Simulation summary

Compound, Space group, Case, Method, Remark, Result, experiment
MgPd4O8, "R-3m, rhombohedral", [11-20]–[1-100] shear strain: +3.6%, DFT-LDA, "doubtful: the cells may differ in a second way, such as a distortion that only some of them made, so their differences needn't come from the stated change", density of states N(E) averaged over approximately EF ± 0.4 eV 0.497 states/eV per atom, -
Pb3Sn3S4Se2, P3m1, -3% uniaxial strain along [11-20], r2SCAN+SOC, "doubtful: the cells may differ in a second way, such as a distortion that only some of them made, so their differences needn't come from the stated change", average volume per atom 26.7 Å³ per atom, -
AgBSi4N4, "P-43m, cubic", -, DFT (PBEsol), -, lowest q = 0 optical phonon frequency ν_opt (minus sign if imaginary) -51.35 cm⁻¹; optical anisotropy Δn (ne − no) 0.000, -
scheelite-type barium tungsten oxide, -, [001]–[110] shear strain: +4.5%, r2SCANh, -, calculated E_gap 6.09 eV, -
PdAgSn6, P-1, -, PET-OMat-S (machine-learned potential), -, bulk modulus K 55 GPa, -
K2SrTa2O7, "I4/mmm, tetragonal", -, MACE-MPA-0 (machine-learned potential), -, average volume per atom 14.9 Å³ per atom, volume = 14.42 Å³/atom (diffraction)
CrRuFe2P4, Pm, -, LAK, -, calculated E_gap 0.00 eV, -
SbS2, "C2/m, monoclinic", +1.5% equibiaxial strain in (001), HSE06+D3(BJ), -, calculated E_gap 1.66 eV, -
Zr3Pd2NiAl3, "P-62m, hexagonal", -, DFT (PBEsol), -, density of states N(E) averaged over approximately EF ± 0.2 eV 0.471 states/eV per atom, -
Sc3As2Se, "P6_3/mmc, hexagonal", -, r2SCAN meta-GGA, -, density of states N(E) averaged over approximately EF ± 0.4 eV 0.316 states/eV per atom, -
SrCuTeO6, "P-31m, trigonal", -, HSE06 hybrid DFT, -, highest spin moment of any atom 0.329 μB, -
MnMgGe, "I4mm, tetragonal", -, PBEsol+DMFT, -, maximum long-time d-shell magnetic moment in the paramagnetic phase 2.781 μB; instantaneous d-shell moment (maximum over sites) 3.095 μB, -
Fe9Co2Ni, "P4/mmm, tetragonal", -, EAM (force field), -, bulk modulus K 173 GPa, -
ZrInSn, "Cmcm, orthorhombic", -, r2SCAN meta-GGA, -, average volume per atom 22.7 Å³ per atom, -
Hf2TlC, "P6_3/mmc, hexagonal", uniaxial strain ∥ [0001]: +1.5%, DFT (PBEsol), -, average volume per atom 17.5 Å³ per atom, -
Ba3SrTaNbO9, "P3m1, trigonal", +3% equibiaxial strain in (0001), evGW@r2SCAN, -, calculated minimum vertical band gap 5.317 eV, -